Relaxed structures from a DFT study of C on Bi's site in Bi2Se3 (R-3m)

They can include metastable forms and reference structures, such as a clean host or a free molecule. Learned potentials proposed many of the starting structures, and made any amorphous part.

A periodic cell (Bi19CSe30, charge -1), relaxed in r2SCAN+rVV10:
50
Lattice="-10.3616 3.5894 0 -4.1447 -4.7858 -9.76 -6.217 -5.9823 9.76" pbc="T T T"
Bi -8.271 -2.441 -7.851
Bi -12.392 -2.378 -7.818
Se -6.22 -3.656 -6.324
Se -14.515 -3.588 -6.332
Se -10.332 -3.648 -6.317
Se -12.359 0.068 -6.314
Se -12.428 -4.805 -3.512
Se -8.269 -4.837 -3.522
Se -14.505 -1.234 -3.532
Se -10.387 -1.18 -3.508
Se -6.23 -1.193 -3.525
Se -16.589 -4.815 -3.442
Bi -12.426 -2.383 -1.973
Bi -4.149 -2.404 -1.962
Bi -18.677 -6.011 -1.921
Bi -10.358 -5.968 -1.947
Bi -6.201 -5.988 -1.928
Bi -14.499 -5.919 -1.875
Bi -8.242 -2.423 -1.926
Bi -10.436 1.145 -1.889
Se -14.48 -3.581 -0.058
Se -6.229 -3.586 -0.076
Se -12.499 -0.029 -0.081
Se -8.288 -7.162 -0.017
Se -16.567 -7.139 0.022
Se -12.416 -7.131 0.035
Se -10.321 -3.594 -0.021
Se -4.163 -0.042 -0.035
Se -0.036 -0.019 0.038
Se -8.312 -0.042 0.056
Bi -16.482 -4.715 1.831
Bi -6.239 -1.307 1.836
Bi -2.074 -1.286 1.813
Bi -10.334 -8.36 1.945
Bi -12.47 -4.73 1.871
Bi -8.226 -4.743 1.865
Bi -10.477 -1.169 1.851
C -14.54 -1.162 3.259
Se -14.482 -5.978 3.419
Se -10.341 -5.917 3.429
Se -5.796 -5.704 3.439
Se -4.166 -2.872 3.407
Se -8.367 -2.362 3.405
Se -12.935 -2.097 3.472
Se -10.385 -3.592 6.238
Se -8.276 -7.174 6.255
Se -14.513 -3.61 6.293
Se -6.246 -3.593 6.295
Bi -12.432 -4.776 7.78
Bi -8.329 -4.767 7.813

A periodic cell (Bi19CSe30, charge -1, atomic moments summing to 1.3 μB), relaxed in r2SCAN+rVV10 with forces of up to 0.17 eV/Å left:
50
Lattice="-10.3616 3.5894 0 -4.1447 -4.7858 -9.76 -6.217 -5.9823 9.76" pbc="T T T"
Bi -8.283 -2.46 -7.83
Bi -12.395 -2.364 -7.784
Se -10.344 -3.659 -6.313
Se -6.233 -3.651 -6.318
Se -14.515 -3.573 -6.321
Se -12.381 0.073 -6.304
Se -12.451 -4.817 -3.497
Se -8.303 -4.83 -3.495
Se -14.523 -1.22 -3.505
Se -10.374 -1.179 -3.502
Se -6.231 -1.176 -3.502
Se -16.603 -4.801 -3.447
Bi -12.427 -2.379 -1.993
Bi -4.161 -2.399 -1.957
Bi -18.658 -5.996 -1.931
Bi -10.366 -5.984 -1.935
Bi -6.216 -5.984 -1.913
Bi -14.504 -5.911 -1.859
Bi -8.25 -2.432 -1.916
Bi -10.421 1.152 -1.9
Se -14.49 -3.59 -0.058
Se -6.199 -3.573 -0.093
Se -12.465 -0.01 -0.08
Se -8.304 -7.183 -0.007
Se -16.59 -7.114 0.04
Se -12.442 -7.108 0.047
Se -10.319 -3.601 0.007
Se -4.159 -0.037 -0.018
Se -8.302 -0.062 0.086
Se -0.049 -0.028 0.054
Bi -16.482 -4.722 1.842
Bi -8.255 -4.732 1.846
Bi -2.055 -1.273 1.816
Bi -10.467 -1.13 1.833
Bi -12.502 -4.772 1.859
Bi -6.254 -1.323 1.851
Bi -10.34 -8.359 1.964
C -14.495 -1.183 3.154
Se -4.142 -2.893 3.349
Se -14.498 -5.993 3.425
Se -10.335 -5.913 3.415
Se -5.762 -5.706 3.359
Se -8.369 -2.377 3.404
Se -12.882 -2.118 3.384
Se -8.236 -7.146 6.263
Se -14.489 -3.599 6.295
Se -10.39 -3.612 6.254
Se -6.247 -3.603 6.292
Bi -12.424 -4.763 7.784
Bi -8.322 -4.786 7.817

A periodic cell (Bi19CSe30, charge +1), relaxed in r2SCAN+rVV10 with forces of up to 0.10 eV/Å left:
50
Lattice="-10.3616 3.5894 0 -4.1447 -4.7858 -9.76 -6.217 -5.9823 9.76" pbc="T T T"
Se -4.178 -4.809 -9.683
Bi -8.275 -2.496 -7.789
Bi -12.366 -2.346 -7.737
Se -10.331 -3.658 -6.254
Se -6.198 -3.645 -6.276
Se -14.483 -3.538 -6.273
Se -12.37 0.069 -6.256
Se -16.581 -4.778 -3.462
Se -12.42 -4.783 -3.47
Se -8.276 -4.832 -3.483
Se -14.513 -1.219 -3.481
Se -10.402 -1.199 -3.493
Se -6.221 -1.202 -3.491
Bi -18.626 -5.973 -1.954
Bi -12.438 -2.361 -1.97
Bi -10.347 -5.985 -1.913
Bi -6.218 -5.985 -1.889
Bi -14.481 -5.904 -1.868
Bi -8.252 -2.445 -1.895
Bi -4.174 -2.4 -1.915
Bi -10.429 1.147 -1.922
Se -6.233 -3.554 -0.055
Se -12.416 0.034 -0.058
Se -8.285 -7.181 0.032
Se -14.5 -3.635 -0.033
Se -4.146 -0.032 0.014
Se -16.57 -7.116 0.062
Se -12.426 -7.113 0.069
Se -10.322 -3.595 0.063
Se -8.315 -0.053 0.129
Bi -16.47 -4.807 1.846
Bi -1.974 -1.213 1.805
Bi -12.537 -4.857 1.866
Bi -8.349 -4.677 1.857
Bi -6.304 -1.304 1.885
Bi -10.427 -1.055 1.866
Bi -10.32 -8.351 1.995
C -14.537 -1.182 3.143
Se -5.785 -5.692 3.344
Se -4.142 -2.912 3.319
Se -12.931 -2.124 3.321
Se -14.501 -6.034 3.481
Se -10.361 -5.91 3.465
Se -8.39 -2.349 3.456
Se -8.262 -7.16 6.259
Se -14.465 -3.575 6.281
Se -10.388 -3.627 6.253
Se -6.238 -3.591 6.3
Bi -12.413 -4.773 7.749
Bi -8.325 -4.809 7.805

A periodic cell (Bi19CSe30, atomic moments summing to 0.6 μB), relaxed in r2SCAN+rVV10 with forces of up to 0.11 eV/Å left:
50
Lattice="-10.3616 3.5894 0 -4.1447 -4.7858 -9.76 -6.217 -5.9823 9.76" pbc="T T T"
Bi -8.275 -2.466 -7.827
Bi -12.382 -2.36 -7.787
Se -10.333 -3.651 -6.296
Se -6.214 -3.65 -6.309
Se -14.499 -3.566 -6.31
Se -12.365 0.071 -6.29
Se -16.591 -4.798 -3.469
Se -12.429 -4.799 -3.505
Se -8.277 -4.834 -3.515
Se -14.511 -1.231 -3.513
Se -10.396 -1.192 -3.513
Se -6.226 -1.192 -3.516
Bi -12.429 -2.377 -1.981
Bi -4.158 -2.398 -1.953
Bi -18.655 -5.993 -1.946
Bi -10.355 -5.98 -1.94
Bi -6.216 -5.992 -1.919
Bi -14.496 -5.911 -1.882
Bi -8.25 -2.435 -1.923
Bi -10.437 1.144 -1.914
Se -14.492 -3.61 -0.057
Se -6.228 -3.568 -0.079
Se -12.464 -0.003 -0.078
Se -8.291 -7.179 -0.003
Se -16.573 -7.121 0.033
Se -12.423 -7.114 0.047
Se -10.317 -3.598 0.012
Se -4.158 -0.038 -0.017
Se -0.04 -0.027 0.046
Se -8.319 -0.053 0.084
Bi -16.474 -4.749 1.837
Bi -8.272 -4.711 1.85
Bi -6.264 -1.309 1.85
Bi -2.036 -1.265 1.811
Bi -12.506 -4.779 1.866
Bi -10.462 -1.118 1.853
Bi -10.33 -8.356 1.961
C -14.527 -1.175 3.177
Se -14.49 -6.005 3.444
Se -10.347 -5.915 3.434
Se -5.786 -5.703 3.385
Se -4.153 -2.889 3.363
Se -8.375 -2.358 3.421
Se -12.918 -2.11 3.41
Se -8.268 -7.16 6.245
Se -10.393 -3.615 6.239
Se -14.498 -3.599 6.284
Se -6.25 -3.598 6.286
Bi -12.427 -4.772 7.764
Bi -8.331 -4.788 7.804

A periodic cell (Bi37CSe57, charge -1), relaxed in r2SCAN+rVV10:
95
Lattice="-4.1447 9.5717 -9.76 -14.5063 3.5894 0 -4.1447 11.9646 9.76" pbc="T T T"
Se -18.647 13.162 -9.733
Bi -8.293 11.939 -7.856
Bi -16.574 11.953 -7.831
Bi -12.432 11.971 -7.831
Se -4.135 7.148 -6.3
Se -14.49 10.745 -6.298
Se -10.358 10.755 -6.302
Se -6.213 10.767 -6.304
Se -16.568 14.364 -6.298
Se -12.388 14.401 -6.339
Se -8.29 14.352 -6.339
Se -10.368 5.964 -3.476
Se -6.216 5.97 -3.491
Se -16.564 9.549 -3.498
Se -12.417 9.547 -3.496
Se -8.293 9.562 -3.492
Se -4.131 9.565 -3.511
Se -14.494 13.134 -3.487
Se -10.375 13.157 -3.491
Se -6.235 13.173 -3.49
Se -16.599 16.761 -3.494
Se -12.376 16.769 -3.498
Se -8.32 16.734 -3.426
Bi -6.2 8.374 -1.954
Bi -16.563 11.943 -1.965
Bi -12.403 11.952 -1.956
Bi -18.659 15.549 -1.967
Bi -16.592 19.149 -1.953
Bi -12.427 4.779 -1.901
Bi -8.276 4.785 -1.937
Bi -4.13 4.84 -1.898
Bi -14.486 8.365 -1.944
Bi -10.345 8.364 -1.938
Bi -8.239 11.929 -1.898
Bi -14.553 15.516 -1.923
Bi -10.391 15.516 -1.93
Bi -6.231 15.55 -1.92
Bi -12.437 19.114 -1.913
Bi -8.294 19.137 -1.872
Se -4.15 7.171 -0.065
Se -6.216 10.745 -0.078
Se -16.577 14.348 -0.091
Se -10.353 3.587 0.007
Se -6.206 3.633 0.024
Se -2.075 3.645 0.029
Se -12.438 7.176 -0.012
Se -8.271 7.175 -0.034
Se -14.512 10.739 -0.041
Se -10.321 10.736 0.014
Se -12.507 14.324 0.004
Se -8.275 14.311 0.026
Se -18.659 17.925 -0.028
Se -14.569 17.909 0.007
Se -10.342 17.925 0.021
Se -20.73 21.522 0.014
Se -16.569 21.523 0.011
Se -12.444 21.497 0.022
Bi -6.225 13.022 1.841
Bi -14.641 13.155 1.85
Bi -16.625 16.622 1.833
Bi -14.508 6.004 1.933
Bi -10.337 5.997 1.928
Bi -6.143 6.055 1.861
Bi -16.663 9.648 1.862
Bi -12.453 9.563 1.931
Bi -8.199 9.589 1.858
Bi -10.418 13.128 1.911
Bi -12.459 16.72 1.901
Bi -8.271 16.695 1.934
Bi -18.656 20.286 1.93
Bi -14.543 20.3 1.932
Bi -10.365 20.314 1.921
C -4.158 9.575 3.298
Se -14.557 8.423 3.438
Se -10.305 8.399 3.422
Se -8.313 11.944 3.423
Se -12.512 11.962 3.43
Se -18.667 15.048 3.439
Se -6.19 15.444 3.435
Se -14.536 15.52 3.413
Se -10.383 15.524 3.45
Se -16.607 19.041 3.437
Se -5.778 8.632 3.5
Se -17.042 12.235 3.467
Se -12.442 19.105 3.456
Se -14.554 10.795 6.285
Se -10.351 10.766 6.306
Se -12.43 14.34 6.308
Se -8.282 14.32 6.294
Se -16.568 14.352 6.338
Se -18.663 17.895 6.292
Se -6.239 10.774 6.355
Bi -10.33 13.17 7.849
Bi -14.503 13.161 7.874
Bi -6.237 13.174 7.867

A periodic cell (Bi37CSe57, atomic moments summing to 0.6 μB), relaxed in r2SCAN+rVV10:
95
Lattice="-4.1447 9.5717 -9.76 -14.5063 3.5894 0 -4.1447 11.9646 9.76" pbc="T T T"
Se -4.151 9.581 -9.733
Bi -8.306 11.924 -7.845
Bi -16.586 11.966 -7.832
Bi -12.457 11.979 -7.831
Se -4.139 7.162 -6.293
Se -14.505 10.755 -6.299
Se -10.377 10.765 -6.294
Se -6.22 10.769 -6.3
Se -8.302 14.344 -6.341
Se -16.568 14.374 -6.298
Se -12.396 14.408 -6.344
Se -10.38 5.971 -3.472
Se -6.229 5.978 -3.494
Se -16.577 9.564 -3.496
Se -12.425 9.561 -3.487
Se -8.3 9.566 -3.491
Se -4.141 9.571 -3.509
Se -14.498 13.15 -3.492
Se -10.395 13.183 -3.49
Se -6.234 13.177 -3.492
Se -16.595 16.776 -3.494
Se -12.372 16.79 -3.522
Se -8.304 16.758 -3.443
Bi -6.212 8.378 -1.963
Bi -16.574 11.952 -1.966
Bi -12.425 11.972 -1.971
Bi -18.665 15.564 -1.973
Bi -10.381 15.561 -1.977
Bi -12.444 4.79 -1.901
Bi -8.289 4.799 -1.935
Bi -4.144 4.858 -1.903
Bi -14.491 8.383 -1.939
Bi -10.347 8.367 -1.934
Bi -8.242 11.935 -1.9
Bi -14.573 15.533 -1.916
Bi -6.218 15.559 -1.922
Bi -12.413 19.126 -1.935
Bi -16.604 19.162 -1.941
Bi -8.278 19.154 -1.863
Se -4.157 7.17 -0.077
Se -6.234 10.763 -0.087
Se -16.566 14.373 -0.1
Se -10.367 3.599 0.003
Se -6.215 3.652 0.031
Se -2.086 3.664 0.039
Se -12.449 7.186 -0.015
Se -8.28 7.191 -0.03
Se -10.314 10.743 0.027
Se -14.521 10.751 -0.035
Se -12.506 14.33 0.021
Se -8.266 14.312 0.036
Se -18.664 17.937 -0.03
Se -14.574 17.919 0.022
Se -10.362 17.936 0.02
Se -20.74 21.529 0.009
Se -16.583 21.535 0.01
Se -12.453 21.517 0.019
Bi -6.143 6.01 1.828
Bi -16.69 9.599 1.821
Bi -8.251 9.625 1.828
Bi -6.267 13.051 1.809
Bi -14.602 13.218 1.81
Bi -16.58 16.658 1.808
Bi -14.51 6.007 1.94
Bi -10.347 6.011 1.921
Bi -12.474 9.574 1.933
Bi -10.432 13.149 1.933
Bi -8.278 16.715 1.941
Bi -12.432 16.76 1.923
Bi -18.663 20.294 1.929
Bi -14.553 20.325 1.935
Bi -10.365 20.324 1.923
C -4.161 9.569 3.136
Se -18.667 15.037 3.345
Se -14.565 8.43 3.437
Se -10.321 8.412 3.423
Se -5.782 8.632 3.415
Se -12.527 11.984 3.433
Se -8.319 11.964 3.42
Se -17.041 12.227 3.357
Se -14.527 15.547 3.412
Se -6.206 15.462 3.432
Se -16.609 19.058 3.434
Se -10.383 15.542 3.47
Se -12.451 19.137 3.463
Se -14.545 10.803 6.288
Se -10.358 10.774 6.304
Se -6.231 10.787 6.333
Se -8.293 14.323 6.294
Se -16.591 14.352 6.331
Se -12.444 14.355 6.305
Se -18.669 17.916 6.291
Bi -10.339 13.161 7.83
Bi -6.238 13.174 7.84
Bi -14.502 13.183 7.873

A periodic cell (Bi37CSe57, charge +1), relaxed in r2SCAN+rVV10:
95
Lattice="-4.1447 9.5717 -9.76 -14.5063 3.5894 0 -4.1447 11.9646 9.76" pbc="T T T"
Se -4.151 9.577 -9.747
Bi -8.296 11.902 -7.823
Bi -16.579 11.972 -7.835
Bi -12.463 11.965 -7.825
Se -4.142 7.182 -6.274
Se -14.514 10.747 -6.287
Se -10.382 10.754 -6.268
Se -6.211 10.76 -6.275
Se -8.304 14.331 -6.336
Se -16.56 14.37 -6.281
Se -12.401 14.399 -6.332
Se -12.364 16.809 -3.55
Se -10.382 5.97 -3.493
Se -6.238 5.982 -3.517
Se -16.583 9.562 -3.52
Se -12.441 9.564 -3.516
Se -8.306 9.566 -3.512
Se -4.153 9.57 -3.534
Se -14.512 13.152 -3.534
Se -10.4 13.188 -3.514
Se -6.234 13.176 -3.512
Se -16.599 16.777 -3.526
Se -8.296 16.75 -3.477
Bi -14.502 8.385 -1.957
Bi -6.229 8.376 -1.971
Bi -16.601 11.946 -1.975
Bi -12.461 11.981 -2.012
Bi -18.678 15.552 -1.98
Bi -10.387 15.579 -2.032
Bi -12.401 19.136 -1.956
Bi -16.621 19.156 -1.953
Bi -12.456 4.79 -1.913
Bi -8.305 4.793 -1.947
Bi -4.159 4.857 -1.927
Bi -10.364 8.357 -1.946
Bi -8.242 11.928 -1.918
Bi -14.596 15.531 -1.947
Bi -6.215 15.55 -1.929
Bi -8.266 19.146 -1.876
Se -4.15 7.162 -0.091
Se -6.239 10.778 -0.091
Se -16.549 14.379 -0.123
Se -10.366 3.593 -0.002
Se -6.219 3.649 0.039
Se -2.088 3.652 0.04
Se -12.453 7.188 -0.018
Se -8.29 7.191 -0.037
Se -10.323 10.748 0.032
Se -14.518 10.755 -0.042
Se -12.51 14.331 0.023
Se -18.663 17.934 -0.035
Se -14.582 17.914 0.019
Se -10.369 17.943 0.005
Se -20.742 21.53 0.001
Se -16.587 21.534 0.005
Se -12.459 21.524 0.01
Se -8.27 14.315 0.051
Bi -6.145 5.934 1.799
Bi -16.682 9.535 1.785
Bi -8.313 9.664 1.792
Bi -6.326 13.099 1.788
Bi -14.539 13.256 1.781
Bi -16.513 16.696 1.795
Bi -14.494 5.994 1.946
Bi -10.346 6.014 1.911
Bi -12.49 9.574 1.929
Bi -8.27 16.749 1.949
Bi -12.399 16.789 1.935
Bi -18.655 20.299 1.922
Bi -14.536 20.34 1.936
Bi -10.354 20.334 1.917
Bi -10.435 13.177 1.955
C -4.158 9.574 3.124
Se -5.766 8.646 3.319
Se -17.052 12.234 3.307
Se -18.664 15.024 3.303
Se -10.334 8.419 3.43
Se -12.531 11.988 3.446
Se -8.336 11.972 3.432
Se -6.223 15.485 3.445
Se -14.498 15.559 3.42
Se -16.602 19.067 3.447
Se -14.575 8.412 3.451
Se -10.375 15.566 3.499
Se -12.438 19.154 3.484
Se -14.559 10.789 6.261
Se -10.362 10.769 6.267
Se -6.223 10.778 6.291
Se -12.447 14.348 6.277
Se -8.298 14.311 6.267
Se -16.593 14.352 6.303
Se -18.675 17.909 6.26
Bi -10.35 13.131 7.798
Bi -6.246 13.155 7.802
Bi -14.507 13.176 7.854

A periodic cell (Bi19CSe30, charge +1), relaxed in HSE06:
50
Lattice="-10.3616 3.5894 0 -4.1447 -4.7858 -9.76 -6.217 -5.9823 9.76" pbc="T T T"
Se -4.184 -4.817 -9.679
Bi -8.271 -2.505 -7.802
Bi -12.363 -2.344 -7.757
Se -10.339 -3.644 -6.297
Se -6.188 -3.628 -6.314
Se -14.468 -3.531 -6.309
Se -12.382 0.052 -6.287
Se -10.421 -1.193 -3.46
Se -6.219 -1.188 -3.451
Se -16.592 -4.778 -3.427
Se -12.424 -4.775 -3.438
Se -8.271 -4.823 -3.433
Se -14.518 -1.222 -3.438
Bi -12.443 -2.353 -1.964
Bi -18.626 -5.969 -1.946
Bi -10.348 -5.991 -1.906
Bi -6.23 -5.993 -1.875
Bi -14.485 -5.888 -1.854
Bi -8.252 -2.442 -1.885
Bi -4.183 -2.392 -1.893
Bi -10.437 1.15 -1.916
Se -6.251 -3.538 -0.07
Se -12.393 0.051 -0.065
Se -8.285 -7.181 0.027
Se -14.505 -3.656 -0.03
Se -4.141 -0.041 0.018
Se -16.564 -7.098 0.065
Se -12.428 -7.099 0.067
Se -10.31 -3.6 0.068
Se -8.316 -0.072 0.137
Bi -16.471 -4.831 1.83
Bi -8.368 -4.671 1.837
Bi -1.955 -1.201 1.789
Bi -12.537 -4.883 1.852
Bi -6.314 -1.306 1.869
Bi -10.415 -1.04 1.854
Bi -10.311 -8.354 1.977
C -14.531 -1.187 3.128
Se -5.772 -5.692 3.314
Se -4.143 -2.925 3.295
Se -12.935 -2.12 3.305
Se -14.498 -6.045 3.443
Se -10.355 -5.922 3.424
Se -8.379 -2.347 3.417
Se -8.273 -7.163 6.304
Se -14.452 -3.567 6.317
Se -10.38 -3.646 6.295
Se -6.246 -3.598 6.336
Bi -12.409 -4.765 7.758
Bi -8.332 -4.819 7.817

A periodic cell (Bi19CSe30, net moment 1 μB), relaxed in HSE06:
50
Lattice="-10.3616 3.5894 0 -4.1447 -4.7858 -9.76 -6.217 -5.9823 9.76" pbc="T T T"
Bi -8.273 -2.471 -7.842
Bi -12.381 -2.361 -7.812
Se -14.489 -3.567 -6.353
Se -6.211 -3.642 -6.352
Se -10.338 -3.64 -6.343
Se -12.379 0.057 -6.337
Se -12.431 -4.789 -3.457
Se -8.273 -4.825 -3.456
Se -14.514 -1.227 -3.465
Se -10.417 -1.187 -3.473
Se -6.224 -1.183 -3.472
Se -16.6 -4.797 -3.428
Bi -12.434 -2.368 -1.971
Bi -18.657 -5.993 -1.93
Bi -10.357 -5.984 -1.927
Bi -6.225 -5.996 -1.909
Bi -14.502 -5.906 -1.866
Bi -8.251 -2.426 -1.906
Bi -4.168 -2.389 -1.931
Bi -10.431 1.152 -1.905
Se -14.499 -3.633 -0.056
Se -6.25 -3.553 -0.09
Se -12.434 0.02 -0.087
Se -8.289 -7.176 -0.004
Se -16.573 -7.113 0.032
Se -12.429 -7.106 0.039
Se -10.308 -3.602 0.013
Se -4.153 -0.046 -0.012
Se -8.317 -0.063 0.087
Se -0.043 -0.035 0.051
Bi -16.471 -4.761 1.82
Bi -12.505 -4.798 1.844
Bi -8.283 -4.708 1.834
Bi -6.27 -1.313 1.834
Bi -2.021 -1.262 1.794
Bi -10.453 -1.109 1.829
Bi -10.328 -8.358 1.942
C -14.525 -1.182 3.15
Se -4.156 -2.902 3.339
Se -14.486 -6.008 3.4
Se -10.342 -5.921 3.392
Se -5.779 -5.707 3.362
Se -8.371 -2.36 3.374
Se -12.92 -2.111 3.382
Se -8.279 -7.165 6.299
Se -14.474 -3.587 6.316
Se -10.383 -3.634 6.285
Se -6.255 -3.602 6.325
Bi -12.422 -4.766 7.778
Bi -8.331 -4.794 7.819

A periodic cell (Bi19CSe30, charge -1), relaxed in HSE06 with forces of up to 0.11 eV/Å left:
50
Lattice="-10.3616 3.5894 0 -4.1447 -4.7858 -9.76 -6.217 -5.9823 9.76" pbc="T T T"
Bi -8.267 -2.446 -7.87
Bi -12.389 -2.381 -7.843
Se -6.216 -3.654 -6.374
Se -14.504 -3.592 -6.38
Se -10.336 -3.639 -6.368
Se -12.365 0.058 -6.368
Se -12.429 -4.802 -3.459
Se -8.267 -4.827 -3.463
Se -14.507 -1.231 -3.48
Se -10.403 -1.176 -3.467
Se -6.23 -1.183 -3.479
Se -16.596 -4.815 -3.403
Bi -12.427 -2.378 -1.961
Bi -18.681 -6.009 -1.904
Bi -10.358 -5.971 -1.932
Bi -6.208 -5.992 -1.917
Bi -14.507 -5.92 -1.861
Bi -8.243 -2.414 -1.91
Bi -4.153 -2.395 -1.943
Bi -10.43 1.149 -1.88
Se -14.486 -3.602 -0.064
Se -6.247 -3.572 -0.085
Se -12.479 -0.012 -0.094
Se -8.285 -7.161 -0.015
Se -16.57 -7.132 0.023
Se -12.421 -7.128 0.029
Se -10.32 -3.594 -0.022
Se -4.159 -0.049 -0.032
Se -0.038 -0.026 0.041
Se -8.312 -0.051 0.062
Bi -16.473 -4.728 1.812
Bi -12.468 -4.742 1.847
Bi -8.227 -4.739 1.848
Bi -6.243 -1.307 1.816
Bi -2.059 -1.29 1.795
Bi -10.474 -1.166 1.828
Bi -10.331 -8.36 1.926
C -14.54 -1.164 3.248
Se -14.475 -5.985 3.374
Se -10.338 -5.915 3.382
Se -5.791 -5.703 3.42
Se -4.169 -2.881 3.385
Se -8.364 -2.359 3.353
Se -12.941 -2.092 3.455
Se -8.283 -7.178 6.309
Se -14.501 -3.598 6.326
Se -10.379 -3.609 6.287
Se -6.252 -3.596 6.335
Bi -12.434 -4.77 7.798
Bi -8.33 -4.767 7.832

A periodic cell (Bi19CSe30, charge +1), relaxed in DD-RSH-CAM with forces of up to 0.12 eV/Å left:
50
Lattice="-10.3616 3.5894 0 -4.1447 -4.7858 -9.76 -6.217 -5.9823 9.76" pbc="T T T"
Se -4.183 -4.816 -9.68
Bi -8.271 -2.499 -7.796
Bi -12.366 -2.345 -7.751
Se -10.338 -3.646 -6.283
Se -6.19 -3.633 -6.301
Se -14.473 -3.532 -6.296
Se -12.378 0.057 -6.273
Se -12.427 -4.78 -3.456
Se -14.517 -1.224 -3.457
Se -10.416 -1.195 -3.474
Se -6.22 -1.19 -3.468
Se -16.589 -4.78 -3.438
Se -8.271 -4.824 -3.446
Bi -12.443 -2.357 -1.97
Bi -18.628 -5.97 -1.95
Bi -10.35 -5.989 -1.912
Bi -6.227 -5.992 -1.88
Bi -14.485 -5.894 -1.858
Bi -8.254 -2.439 -1.89
Bi -4.181 -2.394 -1.902
Bi -10.433 1.151 -1.919
Se -6.246 -3.541 -0.069
Se -12.399 0.046 -0.067
Se -8.287 -7.183 0.025
Se -14.504 -3.649 -0.031
Se -4.142 -0.037 0.014
Se -16.566 -7.102 0.065
Se -12.426 -7.101 0.068
Se -10.312 -3.6 0.066
Se -8.315 -0.068 0.135
Bi -16.473 -4.823 1.838
Bi -8.358 -4.675 1.844
Bi -1.963 -1.207 1.795
Bi -12.536 -4.872 1.859
Bi -6.306 -1.305 1.874
Bi -10.419 -1.047 1.859
Bi -10.314 -8.355 1.982
C -14.53 -1.186 3.141
Se -5.77 -5.691 3.333
Se -4.142 -2.925 3.313
Se -12.936 -2.119 3.322
Se -10.354 -5.917 3.437
Se -8.378 -2.347 3.428
Se -14.498 -6.038 3.459
Se -8.271 -7.163 6.29
Se -14.458 -3.571 6.302
Se -10.381 -3.642 6.279
Se -6.246 -3.598 6.321
Bi -12.411 -4.765 7.753
Bi -8.329 -4.816 7.812

A periodic cell (Bi19CSe30, net moment 1 μB), relaxed in DD-RSH-CAM with forces of up to 0.11 eV/Å left:
50
Lattice="-10.3616 3.5894 0 -4.1447 -4.7858 -9.76 -6.217 -5.9823 9.76" pbc="T T T"
Bi -8.273 -2.468 -7.837
Bi -12.383 -2.362 -7.805
Se -14.493 -3.567 -6.339
Se -10.338 -3.641 -6.327
Se -6.212 -3.646 -6.338
Se -12.376 0.061 -6.321
Se -12.433 -4.792 -3.475
Se -8.272 -4.828 -3.471
Se -14.514 -1.228 -3.483
Se -10.413 -1.189 -3.487
Se -6.224 -1.186 -3.488
Se -16.597 -4.799 -3.44
Bi -12.434 -2.37 -1.976
Bi -18.658 -5.993 -1.934
Bi -10.357 -5.983 -1.934
Bi -6.222 -5.995 -1.913
Bi -14.502 -5.911 -1.871
Bi -8.253 -2.425 -1.913
Bi -4.167 -2.392 -1.938
Bi -10.429 1.152 -1.909
Se -14.497 -3.627 -0.056
Se -6.245 -3.556 -0.088
Se -12.441 0.015 -0.087
Se -8.291 -7.177 -0.005
Se -16.574 -7.118 0.032
Se -12.427 -7.109 0.04
Se -10.309 -3.6 0.012
Se -4.154 -0.042 -0.015
Se -0.042 -0.033 0.049
Se -8.316 -0.06 0.087
Bi -16.474 -4.76 1.825
Bi -8.279 -4.711 1.84
Bi -6.266 -1.311 1.839
Bi -2.025 -1.262 1.798
Bi -10.454 -1.112 1.836
Bi -10.329 -8.359 1.948
Bi -12.503 -4.793 1.85
C -14.526 -1.179 3.168
Se -14.487 -6.004 3.416
Se -10.342 -5.917 3.407
Se -5.778 -5.705 3.379
Se -4.155 -2.901 3.354
Se -8.37 -2.358 3.387
Se -12.922 -2.109 3.397
Se -8.277 -7.167 6.283
Se -14.48 -3.591 6.301
Se -10.384 -3.629 6.268
Se -6.255 -3.601 6.31
Bi -12.423 -4.767 7.771
Bi -8.33 -4.792 7.813

A periodic cell (Bi19CSe30, charge -1), relaxed in DD-RSH-CAM with forces of up to 0.13 eV/Å left:
50
Lattice="-10.3616 3.5894 0 -4.1447 -4.7858 -9.76 -6.217 -5.9823 9.76" pbc="T T T"
Bi -8.267 -2.443 -7.864
Bi -12.391 -2.381 -7.836
Se -6.216 -3.655 -6.359
Se -14.508 -3.591 -6.364
Se -10.336 -3.639 -6.352
Se -12.364 0.06 -6.352
Se -12.43 -4.804 -3.475
Se -8.265 -4.83 -3.477
Se -14.505 -1.232 -3.497
Se -10.401 -1.178 -3.481
Se -6.229 -1.187 -3.495
Se -16.594 -4.817 -3.414
Bi -12.427 -2.38 -1.966
Bi -18.682 -6.008 -1.908
Bi -10.358 -5.97 -1.938
Bi -6.205 -5.991 -1.921
Bi -14.506 -5.923 -1.867
Bi -8.244 -2.413 -1.917
Bi -4.153 -2.398 -1.949
Bi -10.429 1.149 -1.884
Se -14.485 -3.599 -0.063
Se -6.243 -3.574 -0.083
Se -12.484 -0.016 -0.092
Se -8.287 -7.16 -0.016
Se -16.571 -7.137 0.022
Se -12.419 -7.129 0.03
Se -10.32 -3.592 -0.022
Se -4.159 -0.045 -0.034
Se -0.038 -0.025 0.04
Se -8.312 -0.05 0.062
Bi -16.477 -4.728 1.817
Bi -6.241 -1.304 1.821
Bi -2.061 -1.288 1.799
Bi -10.472 -1.167 1.835
Bi -10.332 -8.36 1.932
Bi -12.468 -4.741 1.853
Bi -8.227 -4.741 1.854
C -14.54 -1.162 3.264
Se -14.477 -5.981 3.39
Se -10.339 -5.913 3.397
Se -5.789 -5.702 3.432
Se -4.167 -2.88 3.395
Se -8.362 -2.358 3.368
Se -12.942 -2.091 3.463
Se -8.282 -7.18 6.293
Se -14.505 -3.601 6.313
Se -10.38 -3.606 6.27
Se -6.253 -3.595 6.322
Bi -12.434 -4.771 7.79
Bi -8.329 -4.768 7.825
